Simulation summary

| crystal | case | theory | volume [Å³ per atom] | lab value |
|---|---|---|---|---|
| B1 yttrium(III) nitride | ε_[001] = +2%, uniaxial | LDA | 14 | unstrained YN (Fm-3m): volume = 14.50 Å³/atom (diffraction) |